Calculated properties

DFT (PBE) gives C5HoTa4 (space group #12) a V/N of 11.9 Å3/atom.

hybrid DFT (HSE06) gives F6LiLuTl2 (space group #225) an E_form of -2.99 eV per atom.

DFT (r2SCAN) gives AsGdZr (space group #139) a magnetic moment of 0.00 Bohr magnetons per atom.

the RPA on formation and cohesion (on PBEsol's orbitals) predicts that B2 OsTi (space group #221) (remark: from hcp Ti) has an energy of formation from the elements within the RPA of -0.71 eV per atom.

DFT (r2SCAN) predicts that B2MgNi3 (space group #181) has a V/N of 9.8 Å3/atom.

DFT (r2SCAN) predicts that SbScSm (space group #139) (remark: 4f moments left out; the magnetic order is undecided) has a maximum on-site magnetic moment of 0.65 μ_B, a volume magnetization μ0M of 0.21 T, a Fermi-level spin polarization magnitude of 4 % and an energy advantage of parallel spin alignment over the best alternative arrangement of -1 meV per magnetic atom.

DFT (PBE) gives GdTeS (space group Cmce) a V/N of 27.9 Å3/atom.

DFT (r2SCAN) predicts that ordered TlTe0.5S1.5 (space group #62) has a high-frequency dielectric constant ε∞ (r2SCAN) of 8.98.

DFT (PBEsol) gives Ti2H3 (space group P-4m2) an E_form of -0.52 eV per atom. When TiH1.5 (alloy, Fm-3m) is measured, the formation enthalpy is -98.39 kJ/mol (reaction calorimetry with H2 gas at 323 K).

DFT (r2SCAN) predicts that F4MnNa (space group #13) has a signed distance to the hull of all other phases (positive above) of 16 meV atom⁻¹.

r²SCAN+U gives Mn2FeO2(AsO4) (space group P-1) a mass per unit volume of 4.67 g cm⁻³ and a signed distance to the hull of all other phases (positive above) of 27 meV atom⁻¹.

r²SCAN+rVV10 gives CrF4Sr (space group #36) a mass per unit volume of 4.11 g cm⁻³ and an atomisation energy per atom of 4.98 eV per atom. Measurements on CrF4Sr (I-4c2) find a density of 4.11 g/cm³ (direct density measurement).